Crystal, Space group, Method, Calculated bandgap [eV], measured
In2Ti5O12, C2/m, HSE06, 3.0, -
Ca3TeO6, Ia-3, HSE06, 3.4, -
TiVSb4, P4/mcc, r²SCAN, 0.0, -
Hf3ZrO8, I-42m, HSE06, 6.2, -
α-dilithium oxide, -, HSEsol, 6.6, band gap 8.0 eV
Cu2Ti3O7, P-1, r2SCANh, 2.0, -
ZnGeN2, Pca21, HSE06, 3.1, "ZnGeN2 (orthorhombic, Pna21): band gap 3.3 eV (direct)"
SnPO4, P2_1/c, HSE06, 4.8, -